Simulation summary

We ran PET-OMat-S (machine-learned potential) on RbCaF3 (Pm-3m) and found that its Voigt–Reuss–Hill shear modulus is 26.05 GPa, its aggregate Young's modulus Y (VRH) is 66.12 GPa, its elastic stiffness constant C11 is 99.58 GPa, its elastic stiffness constant C12 is 21.75 GPa, its elastic stiffness constant C44 is 19.81 GPa and its Voigt-Reuss-Hill Poisson ratio ν_VRH is 0.269. Experimentally, RbCaF3 (Pm-3m) has a shear modulus of 27.28 GPa (cubic perovskite, 298 K, Hill average of measured single-crystal elastic constants, ultrasonic pulse) and a Poisson's ratio of 0.27 (cubic perovskite, 298 K, Hill average of measured single-crystal elastic constants, ultrasonic pulse). When ordered PbZr0.6Hf0.4O3 (R3m, No. 160) is calculated with MACE-MPA-0 (machine-learned potential), the Voigt–Reuss–Hill shear modulus is 54.56 GPa, the aggregate Young's modulus Y (VRH) is 142.7 GPa, the elastic stiffness constant C11 is 227.3 GPa, the elastic stiffness constant C12 is 96.46 GPa, the elastic stiffness constant C13 is 76.20 GPa and the elastic stiffness constant C33 is 173.5 GPa. We ran PET-OMat-S (machine-learned potential) on CrV3O6 (R3, No. 146) and found that its Voigt–Reuss–Hill shear modulus is 80.48 GPa, its aggregate Young's modulus Y (VRH) is 212.0 GPa, its elastic stiffness constant C11 is 302.9 GPa, its elastic stiffness constant C12 is 153.3 GPa, its elastic stiffness constant C13 is 138.9 GPa and its elastic stiffness constant C33 is 274.8 GPa. We ran DFT-PBEsol on ordered Ga0.5Al0.5As0.5Sb0.5 (Pmm2, No. 25) and found that its Voigt–Reuss–Hill shear modulus is 34.13 GPa, its aggregate Young's modulus Y (VRH) is 86.10 GPa, its Voigt-Reuss-Hill Poisson ratio ν_VRH is 0.261, its empirically predicted hardness HV is 5.153 GPa, its polycrystalline longitudinal elastic wave velocity vl is 4.731 km/s and its polycrystalline transverse sound velocity is 2.689 km/s. We ran PET-OMAD-S+D3(BJ) (machine-learned potential) on CdHg2Zn2Te5 (Imm2) and found that its Voigt–Reuss–Hill shear modulus is 15.13 GPa, its aggregate Young's modulus Y (VRH) is 41.15 GPa, its Voigt-Reuss-Hill Poisson ratio ν_VRH is 0.360, its polycrystalline longitudinal elastic wave velocity vl is 3.152 km/s, its polycrystalline transverse sound velocity is 1.475 km/s and its ΘD (elastic) is 158.0 K. When InN (indium mononitride) is calculated with GFN1-xTB (tight binding), the Voigt–Reuss–Hill shear modulus is 28.52 GPa, the aggregate Young's modulus Y (VRH) is 76.13 GPa, the elastic stiffness constant C11 is 118.7 GPa, the elastic stiffness constant C12 is 57.09 GPa, the elastic stiffness constant C13 is 52.35 GPa and the elastic stiffness constant C33 is 131.1 GPa. Experimentally, it has a C12 of 104 GPa (wurtzite, 300 K). Experimentally, InN (P63mc) has a C11 of 225 GPa (film, grazing-incidence inelastic x-ray scattering), a C13 of 108 GPa (film, grazing-incidence inelastic x-ray scattering) and a C33 of 265 GPa (film, grazing-incidence inelastic x-ray scattering). When ordered Hg0.5Zn0.5S0.5Se0.5 (P4/mmm, No. 123) is calculated with PET-OMat-S (machine-learned potential), the Voigt–Reuss–Hill shear modulus is 27.17 GPa, the aggregate Young's modulus Y (VRH) is 71.12 GPa, the elastic stiffness constant C11 is 102.8 GPa, the elastic stiffness constant C12 is 43.65 GPa, the elastic stiffness constant C13 is 41.52 GPa and the elastic stiffness constant C33 is 98.84 GPa. We ran DFT-PBE on BaHgO2 (R-3m, No. 166) and found that its Voigt–Reuss–Hill shear modulus is 8.37 GPa, its aggregate Young's modulus Y (VRH) is 23.78 GPa, its elastic stiffness constant C11 is 61.89 GPa, its elastic stiffness constant C12 is 31.44 GPa and its elastic stiffness constant C13 is 40.31 GPa.